r²SCAN+rVV10 run on C16H12BF4FeNO2 (P-1) finished: formation energy from the elements = -0.52 eV per atom
DFT-r2SCAN run on Zn2NiSr2 (#12) finished: σ_abs/V for a small spherical nanoparticle in water at λ = 400–700 nm = 26 μm²/μm³, σ_abs/V for a small spherical nanoparticle in water at λ = 700–1350 nm = 7.0 μm²/μm³
DFT-r2SCAN run on SnZn4Au3Ba2 (#115) finished: formation energy from the elements = -0.51 eV per atom
DFT-r2SCAN run on Y6As2P3Te (#12) finished: ⟨V_Bader⟩(Y) = 15.5 Å^3, ⟨V_Bader⟩(As) = 34.0 Å^3, ⟨V_Bader⟩(P) = 31.8 Å^3, ⟨V_Bader⟩(Te) = 37.4 Å^3
DFT-r2SCAN run on SnIr2Zr2 (#127) finished: Zr–Ir nearest-neighbor distance = 2.75 Å, Ir–Sn nearest-neighbor distance = 3.02 Å
r²SCAN+rVV10 run on Sn4InAs5 (#160) finished: E_hull = 106 meV atom⁻¹, crystal binding energy relative to isolated atoms = 3.22 eV per atom, ρ_calc = 4.98 g/cc, spin-orbit-corrected formation energy per atom = -0.039 eV per atom
DFT-r2SCAN run on Sn2Pd9Zr (#123) finished: first-neighbor distance r(Pd–Pd) = 2.81 Å, Zr–Pd nearest-neighbor distance = 2.81 Å, Pd–Sn nearest-neighbor distance = 2.82 Å
r²SCAN+rVV10 run on C16H6O8Zn2 (#15) finished: cell volume per atom = 11.4 A^3/atom
DFT-r2SCAN run on ZnIr2Y3 (#123) finished: Y 4d PDOS per atom integrated over occupied states = 2.2, centroid of the occupied Y 4d PDOS (EF = 0) = -2.53 eV, Ir 5d PDOS per atom integrated over occupied states = 8.1, centroid of the occupied Ir 5d PDOS (EF = 0) = -2.57 eV, Zn 3d PDOS per atom integrated over occupied states = 9.9, centroid of the occupied Zn 3d PDOS (EF = 0) = -7.29 eV
DFT-r2SCAN run on Li2NbO3 (C2/m) finished: elastic constant C46 = -18.6 GPa
DFT-r2SCAN run on ScY3La4S8 (#166) finished: σ_abs/V for a small spherical nanoparticle in water at λ = 400–700 nm = 54 μm²/μm³, σ_abs/V for a small spherical nanoparticle in water at λ = 700–1350 nm = 5.5 μm²/μm³
r²SCAN+rVV10 shifted to the HSE06 gap run on Ba2GeO2Te2 (#11) finished: theoretical absorption onset relative to the band gap = 0.78 eV, lowest photon energy with direct absorption coefficient α_dir ≥ 10 μm⁻¹ = 2.70 eV, α_direct at λ = 589 nm = 0.014 per μm, ideal solar cell efficiency for a 0.5 μm thick absorber with direct absorption only = 10.5 %
r²SCAN+U run on CuBiAgO4 (#74) finished: Cu 3d PDOS per atom integrated over occupied states = 9.2, centroid of the occupied Cu 3d PDOS (EF = 0) = -3.78 eV, O 2p PDOS per atom integrated over occupied states = 5.0, centroid of the occupied O 2p PDOS (EF = 0) = -3.39 eV
DFT-r2SCAN run on Ir2NiY2 (#71) finished: plasma energy = 3.32 eV, vF,rms = 3.96 ×10⁵ m/s, ρ·λ = 19.1 ×10⁻¹⁶ Ω m², ωp,min = 2.66 eV, max. plasma freq. = 3.76 eV, figure of merit ρλ along the optimal transport axis = 15.8 ×10⁻¹⁶ Ω m²
r²SCAN+rVV10 run on C8H6ClN3O2S4 (P-1) finished: C–H nearest-neighbor distance = 1.09 Å, C–N nearest-neighbor distance = 1.16 Å, C–O nearest-neighbor distance = 1.23 Å, first-neighbor distance r(C–C) = 1.41 Å, O–S nearest-neighbor distance = 1.52 Å, N–S nearest-neighbor distance = 1.62 Å
DFT-r2SCAN run on Cu8P (#139) (remark: metallic, and in good metals electrons carry most of the heat) finished: bulk/shear modulus ratio = 3.25, speed of sound (longitudinal) = 5.09 km/s, shear sound velocity = 2.38 km/s, average sound velocity = 2.68 km/s, Debye temperature = 353 K, κL,min = 1.1 W/(m K)
r²SCAN+rVV10 run on Ir2La4Br (#166) finished: cell volume per atom = 31.6 A^3/atom
r²SCAN+rVV10 shifted to the HSE06 gap run on RhHgCsCl6 (#149) finished: static refractive index n(0) = 1.84, high-frequency relative permittivity = 3.38, refractive index at a wavelength of 589 nm = 1.89, birefringence in the long-wavelength limit = 0.058, birefringence at 589 nm = 0.072, Abbe number = 21
DFT-r2SCAN run on In3La4Ge (#25) finished: ⟨V_Bader⟩(La) = 27.6 Å^3, ⟨V_Bader⟩(In) = 36.2 Å^3, ⟨V_Bader⟩(Ge) = 33.9 Å^3
DFT-r2SCAN run on Ba3IrO6 (C2/m) (remark: elastically unstable) finished: elastic constant C44 = 39.8 GPa, elastic constant C55 = 46.8 GPa, elastic constant C66 = 5.2 GPa, elastic constant C15 = 13.3 GPa, elastic constant C25 = -16.3 GPa, elastic constant C35 = -16.7 GPa
DFT-r2SCAN run on Zr5Sc4 (#139) finished: cell volume per atom = 23.8 A^3/atom
r²SCAN+rVV10 run on C10H24CuN4O14 (P-1) finished: principal component of the electric field gradient at the copper site = -17.9 ×10²¹ V/m², electric field gradient asymmetry η at the copper nucleus = 0.21, absolute value of the nuclear quadrupole coupling constant of copper = 95.0 MHz, highest nuclear quadrupole resonance frequency of copper = 47.8 MHz
DFT-r2SCAN run on SnPtGd (#189) finished: Pt–Sn nearest-neighbor distance = 2.80 Å, Gd–Pt nearest-neighbor distance = 3.05 Å
DFT-r2SCAN run on TlCsF3 (#225) finished: electron density-of-states effective mass = 1.8 m0, NC (300 K) = 6e+19 per cm³, gap to the next-higher conduction band = 3.27 eV, effective mass (holes) = 1.0 m0, hole density-of-states effective mass = 3.7 m0, effective density of states at the valence band edge at 300 K = 1.8e+20 per cm³
DFT-r2SCAN run on Sn3Pd4La2Ge (#115) finished: formation energy from the elements = -0.84 eV per atom
r²SCAN+rVV10 run on C3H8ClNO2 (P21/c) finished: cell volume per atom = 9.2 A^3/atom [observed: volume = 9.75 Å³/atom (173 K, diffraction)]
DFT-r2SCAN run on Cr3InSe3 (#176) finished: normalized first moment of the occupied Se 4p projected density of states about the VBM = -3.29 eV
DFT-HSE06 run on CuAgSrSe2 (#12) finished: theoretical E_gap = 1.29 eV
r²SCAN+U run on MgMnV4O12 (C2) finished: electron density-of-states effective mass = 7.5 m0, NC (300 K) = 5.1e+20 per cm³, energy difference from the first conduction band to the next with the same spin = 0.01 eV, separation between the spin-up and spin-down conduction band minima = 0.05 eV, effective mass (holes) = 17 m0, hole density-of-states effective mass = 8.8 m0
r²SCAN+rVV10 shifted to the HSE06 gap run on C17H17ClO4 (#2) finished: static refractive index n(0) = 1.79, high-frequency relative permittivity = 3.19, refractive index at a wavelength of 589 nm = 1.85, birefringence in the long-wavelength limit = 0.340, birefringence at 589 nm = 0.411, Abbe number = 15
DFT-HSE06 run on Au2SeS (#8) finished: theoretical E_gap = 0.57 eV
DFT-HSE06 run on MoLiRb2F6 (#225) finished: magnitude of the largest Mo magnetic moment within atomic spheres = 1.74 Bohr magnetons